1. CdSe (space group F-43m), on the lattice of CdS: GLLB-SC hole mass (harmonic mean over directions) 0.247 m_e [expt.: unstrained CdSe (P63mc): hole mass = 0.6 m_e]
2. orthorhombic ordered W₀.₅Mo₀.₅Te₂ (space group Pmma): rVV10 longest distance from Mo to its first shell of neighbours 2.768 Å
3. cubic TiO₂ (space group Fd-3m), +2.25% biaxial (001) strain at constant perpendicular cell length: GW (G0W0 from PBE) calculated band gap 5.37 eV [expt.: unstrained TiO2 (phase not stated): band gap = 3.2 eV (bulk)]
4. orthorhombic SnZnCSe (space group I2₁2₁2₁): HSE calculated smallest direct gap 0.876 eV
5. Mg3ZnO4 (space group Pm-3m), +1% uniaxial strain along [110], other dimensions held: PBE+U energy relative to the unstrained cell 0.583 meV/atom, uniaxial stress, positive in tension 2.992 GPa
6. monoclinic Nb₃WSTe₇ (space group Pm): DFT-LDA density of states within about 0.4 eV of the Fermi level 0.580 states/eV per atom
7. wurtzite AlN (space group P6₃mc), under biaxial strain of -0.8% in the (10-10) plane: MEAM (force field) volume 10.4 Å³/atom [expt.: unstrained AlN (P63mc): volume = 10.43 Å³/atom (diffraction)]
8. monoclinic VMnP₂Br₂ (space group Pm): GGA-PBEsol volume 17.6 Å³/atom